First-principles data

Crystal & Symmetry & System & lab value & Method & Remark & Result \\
\hline
TaNbCN & P4/mmm, #123 & ε$_{biax}$ = +2.4% in the (001) plane & - & DFT-LDA & - & near-Fermi-level density of states (DOS, window half-width ≈ 0.2 eV) 0.421 states/eV per atom; mean Fermi speed 8.462 10⁵ m/s \\
hexagonal nickel(II) telluride & - & - & - & DFT-LDA & - & near-Fermi-level density of states (DOS, window half-width ≈ 0.2 eV) 0.592 states/eV per atom; mean Fermi speed 4.989 10⁵ m/s \\
ZrW2MoN4 & P2/m & -3% biaxial strain in the (001) plane & - & DFT (PBEsol) & - & near-Fermi-level density of states (DOS, window half-width ≈ 0.2 eV) 0.400 states/eV per atom; strain-induced change in total energy 45.23 meV/atom; average in-plane stress (tensile positive) -24.07 GPa \\
molybdenum & Im$\bar{3}$m, #229 & - & plasma energy 7.2 eV (295 K, Drude fit); Mo (Im-3m): product of resistivity and mean free path 7.7 10⁻¹⁶ Ω m² (film, 295 K, by Fuchs' model, Fuchs-Sondheimer fit of resistivity against thickness) & DFT (PBEsol) & - & near-Fermi-level density of states (DOS, window half-width ≈ 0.2 eV) 0.622 states/eV per atom; mean Fermi speed 8.043 10⁵ m/s; polarization-averaged intraband plasma energy 8.841 eV; ρ × λ (directional average) 5.840 10⁻¹⁶ Ω m² \\
VWO4 & I-4m2 & - & - & rev-vdW-DF2 & - & near-Fermi-level density of states (DOS, window half-width ≈ 0.2 eV) 0.360 states/eV per atom \\
rock-salt TiN & Fm-3m & - & - & DFT (PBE) & - & near-Fermi-level density of states (DOS, window half-width ≈ 0.2 eV) 0.427 states/eV per atom; mean Fermi speed 7.004 10⁵ m/s \\
Ru$_2$AsO & Pmm2, #25 & - & - & DFT (PBEsol) & - & near-Fermi-level density of states (DOS, window half-width ≈ 0.2 eV) 1.122 states/eV per atom; mean Fermi speed 2.251 10⁵ m/s \\
hafnium niobium titanium silicide HfNbTi$_2$Si$_4$ & Pmmm, #47 & at a pressure of 2.5 GPa & - & RPBE & - & near-Fermi-level density of states (DOS, window half-width ≈ 0.2 eV) 0.563 states/eV per atom \\
GeCSi6 & R3 & -1% biaxial strain in the (0001) plane & - & DFT (PBEsol) & - & near-Fermi-level density of states (DOS, window half-width ≈ 0.2 eV) 0.140 states/eV per atom \\
ScTaPd6 & P4/mmm & - & - & DFT-LDA & doubtful & near-Fermi-level density of states (DOS, window half-width ≈ 0.2 eV) 0.222 states/eV per atom \\
B2 ScAl & Pm-3m & - & - & PBEsol+U & - & near-Fermi-level density of states (DOS, window half-width ≈ 0.2 eV) 0.408 states/eV per atom; mean Fermi speed 4.486 10⁵ m/s \\
MnTe & P63/mmc & +2.4% biaxial strain in the (0001) plane, other dimensions held & unstrained MnTe (NiAs type, P63/mmc): ordered moment 5 μB (for Mn) & DFT (r2SCAN) & - & near-Fermi-level density of states (DOS, window half-width ≈ 0.2 eV) 0.770 states/eV per atom; mean Fermi speed 3.643 10⁵ m/s; degree of spin polarisation around E$_F$ -41.88 %; maximum atom-resolved spin moment 3.361 Bohr magnetons \\
cobalt zirconium silicide Co$_2$ZrSi$_2$ & I4/mmm, #139 & ε$_{biax}$ = +1% in the (001) plane & - & DFT (PBEsol) & - & near-Fermi-level density of states (DOS, window half-width ≈ 0.2 eV) 0.557 states/eV per atom; strain-induced change in total energy 2.987 meV/atom; average in-plane stress (tensile positive) 3.400 GPa \\
intermetallic Ag$_5$NiSn$_2$ & Pmm2, #25 & uniaxially strained by +2.4% along [001], zero transverse strain & - & DFT-LDA & - & near-Fermi-level density of states (DOS, window half-width ≈ 0.2 eV) 0.334 states/eV per atom; strain-induced change in total energy 4.534 meV/atom; uniaxial stress (+ tensile, − compressive) 3.417 GPa \\
HgSnSTe & P4/mmm, #123 & at a pressure of 4 GPa & - & DFT (PBE) & - & near-Fermi-level density of states (DOS, window half-width ≈ 0.2 eV) 0.236 states/eV per atom; mean Fermi speed 8.044 10⁵ m/s \\
lithium germanide Li$_3$Ge & Fm$\bar{3}$m, #225 & using the Li$_3$Pb cell parameters & - & DFT (PBE) & - & near-Fermi-level density of states (DOS, window half-width ≈ 0.2 eV) 0.415 states/eV per atom; mean Fermi speed 6.457 10⁵ m/s; Hill-averaged shear modulus G$_H$ 12.35 GPa; Young's modulus (Voigt–Reuss–Hill average) 27.67 GPa; elastic tensor component C$_{11}$ 18.21 GPa; elastic tensor component C$_{12}$ 9.10 GPa \\